Calculations on CsInW2O8 (P-3m1) with r2SCAN yield a static dielectric constant of 5.6.

Calculations on ferroelectric orthorhombic HfO₂ (at 5 GPa) with PET-OMAD-S+D3(BJ) (machine-learned potential) yield a volume of 10.5 Å³/atom. As measured, HfO2 (P21/c) at ambient pressure has a volume of 11.53 Å³/atom (diffraction).

Calculations on SnV3CGe3 (P3m1) (on the lattice of SnSi3CGe3) with HSE06 yield a magnetic moment of 0.38 μB/atom.

With mTASK, we obtain for Bi₂MgSn (I-42d, no. 122) (on the lattice of MgSnSb2) a calculated smallest direct gap of 0.488 eV.

With HSE06, we obtain for Ga₃InN₄ (Pmm2, no. 25) (at 16 GPa) a calculated band gap of 2.48 eV. When In0.25Ga0.75N (alloy, wurtzite, P63mc) is measured, the band gap is 2.71 eV (film, spectroscopic ellipsometry).

Calculations on MgO₃Sn (Imma, no. 74) with PBEsol yield a volume of 11.4 Å³/atom.

Calculations on O₂RbY (P6₃/mmc, no. 194) with PBEsol yield an electron effective mass of 0.62 m_e.

With SOGGA, we obtain for HfK₂Se₄Sn (P2/m, no. 10) (+1.12% shear strain between [100] and [010]) a lowest optical phonon at the zone centre (negative if imaginary) of 55.06 cm⁻¹.